Computed values

Q: What does HSE give for Al3BP4 (No. 115)?
A: The computed E_g^dir is 1.746 eV.

Q: What does PET-OMat-S (machine-learned potential) give for TiIrCoGe (No. 119)?
A: The heat of formation is -0.56 eV atom⁻¹.

Task: estimate the HSE result for ordered In0.5Ga0.5Sb (No. 129).
Answer: mean atomic volume 26.0 A^3/atom

Task: estimate the GGA-PBEsol result for BaMgO2 (P3121).
Answer: minimum optical phonon frequency ω_min at the Γ point (imaginary modes negative) 76.70 1/cm, average lattice thermal conductivity at room temperature 4.025 W/mK, κ_lat ⊥ c at room temperature 3.961 W/mK, κ_L,c(300 K) 4.152 W/mK and mean κ_lat of the monoisotopic crystal at room temperature 4.041 W/mK

Task: estimate the vdW-DF-cx result for VPd3Se4 (No. 215) (keeping the VNi3Se4 lattice).
Answer: computed E_gap 0.00 eV

Q: What does r²SCAN give for ordered W0.75Mo0.25 (No. 65) (keeping the W3Cr lattice)?
A: The N(E) within ~0.2 eV of E_F is 0.435 states/eV per atom and the average v_F is 8.264 10⁵ m/s.

Task: estimate the AM05 result for ordered MoAs0.5P0.5 (No. 31).
Answer: mean atomic volume 14.9 A^3/atom

Task: estimate the SevenNet-0 (machine-learned potential) result for ZrCu2Ga (No. 225) (uniaxial [111] strain of -2.25%, laterally clamped).
Answer: minimum optical phonon frequency ω_min at the Γ point (imaginary modes negative) 108.9 1/cm

Task: estimate the TPSSh result for tiemannite (mercuric selenide) (-1% (110) biaxial strain).
Answer: mean atomic volume 29.9 A^3/atom
Experimentally, unstrained HgSe (F-43m) has a volume of 28.15 Å³/atom (diffraction).

Task: estimate the PET-MAD-S 1.6 (machine-learned potential) result for MgSnF6 (R-3).
Answer: mean atomic volume 11.3 A^3/atom

Task: estimate the SCAN result for B3N2As (No. 119) (uniaxially strained by +1.5% along [110]).
Answer: computed E_gap 1.19 eV

Task: estimate the GGA-PBEsol result for B2NP (No. 115) (remark: doubtful: the gap is so narrow that the bands may be inverted).
Answer: CBM effective mass 0.23 m_0

Task: estimate the MACE-MPA-0 (machine-learned potential) result for TaNb6Au (No. 200).
Answer: longitudinal acoustic velocity (polycrystalline average) 4.810 km/s, transverse acoustic velocity v_T in polycrystalline form 2.353 km/s and elastic Debye temperature θ_D 298.9 K

Q: What does HSEsol give for InAl4As4Bi (No. 160)?
A: The computed E_gap is 0.49 eV.

Q: What does HSEsol give for ZrRhNiCu (No. 47)?
A: The N(E) within ~0.2 eV of E_F is 0.198 states/eV per atom, the average v_F is 4.061 10⁵ m/s, the G_VRH is 90.89 GPa, the polycrystalline Young's modulus (Hill) is 236.4 GPa, the ν_VRH is 0.301 and the longitudinal acoustic velocity (polycrystalline average) is 5.745 km/s.

Q: What does r²SCAN give for NiAu2CuSn2 (No. 71) (uniaxially strained by +0.75% along [001])?
A: The computed E_gap is 0.00 eV.

Q: What does GGA-PBEsol give for geikielite (magnesium metatitanate) (uniaxially strained by -3% along [0001])?
A: The minimum optical phonon frequency ω_min at the Γ point (imaginary modes negative) is 232.1 1/cm, the average lattice thermal conductivity at room temperature is 13.04 W/mK, the κ_lat ⊥ c at room temperature is 13.49 W/mK, the κ_L,c(300 K) is 12.16 W/mK and the mean κ_lat of the monoisotopic crystal at room temperature is 13.18 W/mK.
Experimentally, unstrained MgTiO3 (R-3) has a thermal conductivity of 6.7 W/(m K) (ceramic, 298 K, 1.7% porosity) and a thermal conductivity of 7.53 W/(m K) (commercial dielectric ceramic grade).

Task: estimate the AM05 result for CsTlIn2Cl4 (No. 10).
Answer: heat of formation -1.23 eV atom⁻¹

Q: What does MACE-MPA-0 (machine-learned potential) give for ZnHfS2O (No. 9)?
A: The heat of formation is -1.65 eV atom⁻¹.

Task: estimate the BEEF-vdW result for CsSrH2F (No. 123) (at 1.5 GPa) (remark: without LO-TO splitting).
Answer: top zone-centre optical mode 1059 1/cm

Task: estimate the HSE result for CsRbGeCl4 (I4mm) (+1% uniaxial strain along [110]).
Answer: minimum optical phonon frequency ω_min at the Γ point (imaginary modes negative) -127.1 1/cm

Q: What does r²SCAN give for NaLuS2 (R-3m) (+3% biaxial strain in the (0001) plane)?
A: The static ε_r is 13.4.

Task: estimate the r²SCAN result for HgCd2S2Se (No. 119).
Answer: K_0 57 GPa

Task: estimate the HSE result for SrCa3O4 (Pm-3m) (remark: doubtful: it includes the strain energy of another functional's geometry).
Answer: formation energy referenced to the Fm-3m phases of SrO and CaO 41.32 meV atom⁻¹

Q: What does r²SCAN give for Ag2SiS3 (No. 36)?
A: The minimum optical phonon frequency ω_min at the Γ point (imaginary modes negative) is 24.26 1/cm, the direction-averaged optical dielectric constant is 6.178 and the static refractive index n(0) averaged over directions is 2.486.

Q: What does GGA-PBEsol give for PbGe4SiN8 (R3m) (remark: without LO-TO splitting)?
A: The top zone-centre optical mode is 797 1/cm.

Q: What does AM05 give for ordered Rb0.25K0.75NaS (No. 107)?
A: The CBM effective mass is 0.30 m_0.

Task: estimate the GGA-PBEsol result for BaMg2As2O8 (No. 148) (at 1.5 GPa) (remark: without LO-TO splitting).
Answer: top zone-centre optical mode 889 1/cm

Task: estimate the GGA-PBEsol result for ordered In0.25Ga0.75P (No. 38) (remark: doubtful).
Answer: direction-averaged optical dielectric constant 10.20 and static refractive index n(0) averaged over directions 3.194

Task: estimate the optB88-vdW result for Zr4PdAg (No. 65).
Answer: N(E) within ~0.2 eV of E_F 0.534 states/eV per atom

Task: estimate the HSE result for ScGe2GaSeS4 (Cm) (on the lattice of ScGe2SbSeS4).
Answer: computed E_g^dir 1.409 eV

Q: What does PET-OMAD-S (machine-learned potential) give for wurtzite aluminium phosphide (No. 186)?
A: The elastic Debye temperature θ_D is 502.4 K.
Experimentally, AlP (F-43m) has a Debye temperature of 687 K (300 K).